compound & symmetry & case & functional & remark & result & experiment \\
\hline
Nb$_{2}$FeO$_{6}$ & No. 12 & (001) surface plane, thickness t = 17.9 Å & r²SCAN & - & ionization potential 3.7 eV & - \\
VCoO$_{4}$ & No. 12 & - & r2SCAN+rVV10 & doubtful & electron effective mass 1.44 m_e & - \\
MoNb$_{2}$HfC$_{4}$ & No. 12 & - & r²SCAN & - & density of states within about 0.2 eV of the Fermi level 0.410 states/eV per atom & - \\
InGaAl2P2SbAs & Cm & - & PET-OMat-S+D3(BJ) (machine-learned potential) & - & shear modulus (Hill average) 27.59 GPa; Young's modulus (Hill average) 72.32 GPa; highest zone-centre vibration of the computed cell 402.4 cm⁻¹; energy of mixing from InGaAl2P2Sb2 and InGaAl2P2As2 in the Cm structure 16.52 meV/atom; Poisson's ratio (Hill average) 0.310; Vickers hardness (empirical estimate) 4.167 GPa & - \\
PtW$_{3}$ & No. 223 & - & r²SCAN & - & density of states within about 0.4 eV of the Fermi level 0.840 states/eV per atom & - \\
CdAg$_{2}$SiSTe$_{3}$ & No. 1 & - & PET-OMAD-S (machine-learned potential) & - & volume 28 Å³/atom & - \\
Ti10Sn7 & P-31m & (11-20) surface, 8.1 Å film & HSE06 & - & work function 4.0 eV & - \\
CaPdAs2 & Cmcm & (001) surface, 4.6 Å film & HSE06 & - & work function 4.3 eV & - \\
Sc3CuAl2 & P4/mmm & (101) surface, 15.3 Å film & PBEsol & - & density of states within about 0.2 eV of the Fermi level 0.740 states/eV per atom & - \\
W2Si & Fddd & - & r²SCAN & - & lattice constant a 4.861 Å; lattice constant b 8.457 Å; lattice constant c 16.82 Å & - \\
SnGa$_{2}$AuSr & No. 44 & (100) surface plane, thickness t = 8.7 Å & AM05 & doubtful: it includes the strain energy of another functional's geometry & surface energy 0.8 J/m2 & - \\
AgLaSeTe & No. 166 & (11$\bar{2}$0) surface plane, thickness t = 9.5 Å & LDA & doubtful: it includes the strain energy of another functional's geometry & surface energy 0.5 J/m2 & - \\
PtRh$_{2}$Mg$_{6}$ & No. 164 & substitutional Zn impurity at the Pt site (Zn$_\text{Pt}$), on 1 of 4 sublattice sites & PBEsol & - & substitution energy 1.8 eV & - \\
TlCs$_{2}$Sb & No. 44 & (100) surface plane, thickness t = 9.2 Å & HLE16 & - & calculated smallest direct gap 0.861 eV & - \\
Zn$_{2}$Ni$_{6}$N & No. 225 & (111) surface plane, thickness t = 12.5 Å & r²SCAN & - & work function 5.3 eV & - \\
CdSnO3 & P21/m & - & HSE06 & - & calculated band gap 2.5 eV & CdSnO3 (Pnma): band gap 3.0 eV (powder) \\
Ti$_{3}$C$_{2}$Si & No. 194 & substitutional Cr impurity at the Ti site (Cr$_\text{Ti}$) (3-fold site), on 1 of 24 sublattice sites & PBEsol & - & substitution energy 1.5 eV & - \\
MoNb$_{2}$TaAs$_{8}$ & No. 6 & - & PET-OMat-S (machine-learned potential) & - & shear modulus (Hill average) 78.50 GPa; Young's modulus (Hill average) 192.1 GPa; highest zone-centre vibration of the computed cell 266.2 cm⁻¹; energy of mixing from TaNbAs4 and NbMoAs4 in the P2/m structure 3.129 meV/atom; Poisson's ratio (Hill average) 0.224; longitudinal speed of sound in a polycrystal 5.222 km/s & - \\
IrCaSr$_{2}$ & No. 62 & (010) surface plane, thickness t = 14.5 Å & HSE06 & - & density of states within about 0.2 eV of the Fermi level 0.361 states/eV per atom & - \\
Y4Ir2Pd & C2/m & - & r²SCAN & - & volume 23 Å³/atom & - \\
Au & No. 225 & substitutional Cd atom (Cd$_\text{Au}$), on 1 of 27 sublattice sites & PBEsol & doubtful & density of states within about 0.4 eV of the Fermi level 0.308 states/eV per atom & - \\
Lu$_{2}$Te$_{3}$ & No. 148 & (11$\bar{2}$0) surface plane, thickness t = 11.0 Å & HSE06 & - & ionization potential 6.1 eV & - \\
Pd$_{3}$Sc$_{2}$Y & No. 123 & - & SevenNet-0 (machine-learned potential) & - & formation energy -0.9 eV/atom & - \\
SrYAu2Zn2 & P-3m1 & (11-20) surface, 9.1 Å film & vdW-DF2 & doubtful: it includes the strain energy of another functional's geometry & surface energy 0.8 J/m2 & - \\